DFT results

| formula | space group | system | theory | remark | theoretical energy gap [eV] | experimental value |
|---|---|---|---|---|---|---|
| triclinic S3Se5 | #1 | at 2 GPa | TASK | - | 2.1 | - |
| Rb2TaSCl5 | I4mm | - | OFR2 | - | 2.2 | - |
| orthorhombic Cd2HgSSe3Zn | #25 | - | BEEF-vdW | - | 0.2 | - |
| orthorhombic Ge3Pb3Si2 | #25 | - | optPBE-vdW | - | 0.0 | - |
| Cu2GaAlSe4 | I-4 | +3.6% shear strain between [110] and [001] | DD-r2SCANH | - | 1.8 | unstrained CuAl0.5Ga0.5Se2 (alloy): band gap = 2.21 eV (single crystal, 10 K, from A exciton series, wavelength-modulated reflectivity) |
| hexagonal AlHf2O | #194 | on the lattice of Ti2AlO | HSE12 | - | 0.0 | - |
| rhombohedral Cs2K2P2Zn | #166 | - | hybrid DFT (HSE06) | - | 1.6 | - |
| orthorhombic AsAu4Bi3Ca4 | #44 | - | HSEsol+SOC | - | 0.0 | - |
| cubic Mn2NbV | #225 | - | r2SCAN+rVV10 | - | 0.0 | - |
| rhombohedral Ca3GeS8Sr3 | #166 | - | DFT (LDA) | - | 0.5 | - |
| monoclinic OS3Si2 | #5 | +3% biaxial strain in the (010) plane, other dimensions held | DFT (r2SCAN) | - | 3.8 | - |
| rhombohedral CO2 | #166 | - | rVV10 | - | 6.3 | - |
| 4H-S2Sn | - | -2.4% uniaxial strain along [11-20] | r2SCAN+D3(BJ) | - | 1.5 | unstrained S2Sn (4-layer polytype, P63mc): band gap = 2.22 eV (optical absorption) |
| tetragonal CuLiPd6Pt4 | #139 | - | AM05 | - | 0.0 | - |
| 6H-CSi | - | - | DD-RSH-CAM | - | 3.2 | band gap = 2.86 eV (6H, 300 K) |
| monoclinic Pt3S2Se3Te | #8 | -2% uniaxial strain along [010] | r2SCAN+D3(BJ) | doubtful: the gap is so narrow that the bands may be crossed or inverted | 0.1 | - |
| hexagonal As2BaTi | #194 | +1.2% biaxial strain in the (0001) plane | DFT (r2SCAN) | - | 0.0 | - |
| rhombohedral CdTe | #160 | - | GW (G0W0@r2SCAN) | - | 1.7 | CdTe (F-43m): band gap = 1.4 eV (p-type electrode) |
| full-Heusler Fe2GeTi | - | - | SCAN | - | 0.6 | - |
| monoclinic BaCaS4Sr2 | #10 | - | SG4 | - | 2.2 | - |
| tetragonal AgAl3As2Se2 | #115 | - | N12-SX | - | 2.2 | - |
| tetragonal Co2GaHf | #123 | - | HSE12 | - | 0.0 | - |
| 2H-YCuO2 | P63/mmc | +0.5% biaxial strain in the (0001) plane | hybrid DFT (HSE06) | - | 3.9 | unstrained YCuO2 (phase not stated): optical gap = 3.5 eV |
| monoclinic FePt2Sc | #12 | - | DFT (LDA) | - | 0.0 | - |